DFT results

1. Zn2SiO4 (I-42m): r2SCAN meta-GGA average volume per atom 12.3 Å3/atom; vs experiment: Zn2SiO4 (R-3): volume = 12.52 Å³/atom (diffraction)
2. GaIn3P4 (#25): DFT (PBEsol) computed E_gap 0.72 eV; vs experiment: In0.75Ga0.25P (P63mc): band gap = 1.6 eV (nanostructure, 10 K, photoluminescence assigned to band-to-band emission)